Computed values

PBE0@PBE gives K2TaNbO6 (R3m) (-3% biaxial strain in the (11-20) plane) a calculated minimum direct energy gap of 4.605 eV.
AM05 gives CuAsSe2 (R3m, no. 160) a calculated minimum direct energy gap of 0.726 eV.
PBEsol+SOC gives BST 50/50 (R3m, no. 160) (-2% isotropic strain within the (0001) plane) a calculated minimum direct energy gap of 1.976 eV. In experiments on BaSrTi2O6 (alloy, Pm-3m), the smallest direct gap is 3.96 eV (film, optical transmittance).
HSE06@PBE gives lead zirconium oxide (P4mm, no. 99) (-1.5% isotropic strain within the (001) plane) a calculated minimum direct energy gap of 3.921 eV.
GW (G0W0@PBE) predicts that alpha-LiAlO2 (R-3m) (-1% uniaxial strain along [0001]) has a calculated minimum direct energy gap of 9.114 eV.
LAK predicts that cuprous tetrafluoroborate (Cmcm, no. 63) (keeping the NaBF4 lattice) has a calculated minimum direct energy gap of 1.249 eV.
HSE06@PBE gives thallium bismuth ditelluride (R-3m, no. 166) a calculated minimum direct energy gap of 0.723 eV.
PBEsol predicts that In5AlP4As2 (Cm, no. 8) ((001)-plane biaxial strain: +3%, cell clamped out of plane) (remark: doubtful: the gap is so narrow that the bands may be crossed or inverted) has a calculated minimum direct energy gap of 0.147 eV.
PBEsol0 gives SnGeO4 (Cmmm) a calculated minimum direct energy gap of 3.445 eV.
PBE predicts that Ta2VNbO10 (Amm2, no. 38) (at a pressure of 15 GPa) has a calculated minimum direct energy gap of 1.891 eV.
PBEsol predicts that HfZrO4 (C2/m) has a calculated minimum direct energy gap of 3.538 eV.
HSE06 gives Zn2Ge3Sn3O8 (P4mm, no. 99) (keeping the Zn2Cd3Sn3O8 lattice) a calculated minimum direct energy gap of 2.246 eV.
TPSS predicts that niobia (I4/mmm, no. 139) has a calculated minimum direct energy gap of 1.196 eV. Experiment gives Nb2O5 (orthorhombic, Pbam) a band gap of 3.5 eV.
HSE06@PBE predicts that PdSe2O5 (C2/c, no. 15) (sheared by +6.75% between the [001] and [010] axes) has a calculated minimum direct energy gap of 2.482 eV.
PBE gives HfSn3Se8 (P-3m1, no. 164) (-3.6% isotropic strain within the (0001) plane) (remark: doubtful: the gap is so narrow that the bands may be crossed or inverted) a calculated minimum direct energy gap of 0.175 eV.
HSE06 gives Cs2BiAsO4 (C2, no. 5) (keeping the Cs2BiSbO4 lattice) a calculated minimum direct energy gap of 3.355 eV.